DFT results

PBE gives BaZrSi3O9 [P-6c2] (-4.5% biaxial strain in the (0001) plane, other dimensions held) an average nearest-neighbor distance of 1.719 angstrom, a shortest center-to-vertex distance in the O coordination polyhedron of 1.607 angstrom and a maximum first-shell bond length around oxygen of 1.636 angstrom. PBE+D3 gives Te-I (remark: without LO-TO splitting) a highest phonon wavenumber at q = 0 (without LO–TO splitting) of 127 1/cm. Experiment gives it a highest zone-centre phonon of 141 cm⁻¹ (Raman at room temperature). vdW-DF predicts that anatase HfO₂ (under biaxial strain of -1% in the (001) plane) has an electron effective mass m* of 0.65 mₑ. PBEsol gives Ga5P4As [R3m] a formation enthalpy of -0.39 eV atom⁻¹. HSE06@PBE gives LiO₃Ta [No. 127] a calculated Eg of 4.17 eV. Experimentally, LiO3Ta (R3c) has a band gap of 4.7 eV. r2SCAN+rVV10 gives NaGe5 [P-421m] (+2% uniaxial strain along [110]) a D(E) averaged from about 0.4 eV below to about 0.4 eV above EF of 0.186 states/eV per atom. rSCAN gives rhombohedral Cl₃CsGe a calculated Eg^dir of 2.192 eV. PBE predicts that beta1-NiZn [No. 123] has a D(E) averaged from about 0.2 eV below to about 0.2 eV above EF of 0.310 states/eV per atom and a mean magnitude of the group velocity on the Fermi surface of 7.324 10⁵ m/s. PBE+D3(BJ) predicts that GeO₈SiZr₂ [No. 25] (at p = 1 GPa) (remark: doubtful) has a hole conductivity effective mass (directional harmonic mean) of 1.360 mₑ. MACE-MPA-0 (machine-learned potential) gives Li2PdO2 [C2/m] a volume per atom of 10.8 Å³/atom. Experimentally, Li2PdO2 (Immm) has a volume of 10.41 Å³/atom (diffraction). MACE-MPA-0+D3(BJ) (machine-learned potential) predicts that Sc2InGaO6 [P-3m1] has a volume per atom of 12.4 Å³/atom. SevenNet-0 (machine-learned potential) predicts that ordered PbS₀.₂₅Se₀.₇₅ [No. 166] ([112̄0] axis strained uniaxially by +1%) has a ΔE vs. the undeformed cell of 0.330 meV atom⁻¹ and a uniaxial stress σ (positive in tension) of 0.362 GPa.